We ran hybrid DFT (HSE06) on MoWS4 [#187] ((0001) biaxial strain, ε_∥ = -1%) and found that its theoretical maximum bandgap in the neighbourhood of the Fermi energy is 1.449 eV and its theoretical HOMO-LUMO energy gap ΔE_HL is 1.449 eV. In the lab, unstrained MoWS4 (alloy, P63/mmc) shows a band gap of 1.4 eV (photoluminescence at ambient conditions). We ran DFT (PBE) on NbC [F-43m] and found that its D(E) averaged from about 0.2 eV below to about 0.2 eV above E_F is 0.497 states/eV per atom and its avg. Fermi velocity v_F is 5.339 10⁵ m/s. We ran DFT (LDA) on the GaAlAsSb (11-20) surface [#160] (10.6 Å thick film) and found that its E_vac − E_CBM is 4.54 eV. When the zinc-blende GaBi (110) surface (13.4 Å thick film) is calculated with DFT (r2SCAN), the valence band maximum below the vacuum level is 4.14 eV. We ran DFT (PBE) on the (11-20) surface of ScAlO3 [R3c] (7.7 Å film) and found that its E_vac − E_CBM is 2.88 eV. We ran DFT (LDA) on a neutral Ga vacancy in GaNbO4 [Pmc21] (24-atom cell, from the pure elements) (remark: doubtful: it includes the strain energy of another functional's geometry) and found that its formation energy E_f is 5.98 eV. We ran r2SCAN+D3(BJ) on Hf2Sn2S3Se5 [Cm] and found that its volume per atom is 24.8 Å^3/atom. When the Ni3AgZn4 (010) surface [#65] (6.0 Å thick film) is calculated with DFT (PBEsol), the D(E) averaged from about 0.2 eV below to about 0.2 eV above E_F is 0.532 states/eV per atom. We ran DFT (r2SCAN) on zinc-blende GaAs [#216] and found that its theoretical maximum bandgap in the neighbourhood of the Fermi energy is 0.579 eV and its theoretical HOMO-LUMO energy gap ΔE_HL is 0.579 eV. In the lab, it shows a band gap of 1.42 eV (sphalerite, 298 K). We ran r2SCAN+rVV10 on BaMn2As2 [#139] (remark: doubtful: the average over energy may be far from the value at the Fermi level itself, and can even change the other way) and found that its D(E) averaged from about 0.4 eV below to about 0.4 eV above E_F is 0.082 states/eV per atom. We ran WC on the Ba2Ni5Ge4 (100) surface [#12] (10.8 Å thick film) and found that its work function Φ is 2.51 eV. We ran PBE+D2 on the zinc-blende SiGe (110) surface [#216] (9.8 Å layer with hydrogen surface passivation) and found that its E_vac − E_CBM is 3.42 eV.